Calculated properties

KAuTeSe₂ (C2/c) by PBEsol+D3 → formation energy from the elements -0.36 eV per atom
Ga₄Al₃P₂As₅ (Imm2), 3 GPa by r²SCAN → average volume per atom 21.3 Å³/atom
Na₂UF₈ (I4/mmm), (001) biaxial strain, ε = +3.6% by HSE06 → average volume per atom 15.9 Å³/atom
RbClF₆ (R3̄m) by DD-RSH-CAM → calculated bandgap 7.29 eV
LiY2OsO6 (P21/c) by HSE06 → calculated bandgap 2.06 eV
zinc-blende ZnSe (F-43m) by GGA-PBEsol → lattice parameter along the a axis 5.638 Å, density 5.350 g/cm³, average nearest-neighbor distance 2.441 Å [expt.: a = 5.66 Å (cF8), density 5.266 g/cm³ (cubic, 300 K)]
iron oxychloride, two-dimensional structure by HSEsol (remark: not the ground state; doubtful: this k-mesh is coarse for a metal) → ionisation energy 8.41 eV
Pt₃Ni (P4/mmm) by MS-B86bl → total magnetic moment per atom 0.46 Bohr magnetons per atom
HgTl2PbBr4 (C2/m), -0.5% biaxial strain in the (100) plane by r²SCAN → average volume per atom 34.5 Å³/atom
SrCaPt₆Al₄ (P6/mmm) by GGA-PBEsol (remark: doubtful) → electronic density of states near the Fermi level (within about 0.4 eV) 0.266 states/eV per atom
Ti2Ta2Nb2C3 (C2/m), -1.5% uniaxial strain along [100] by r²SCAN → average volume per atom 13.7 Å³/atom
cubic gallium nitride, -0.8% axial strain in the [110] direction by r²SCAN → average volume per atom 11.4 Å³/atom [expt.: unstrained GaN (P63mc): volume 11.52 Å³/atom (diffraction)]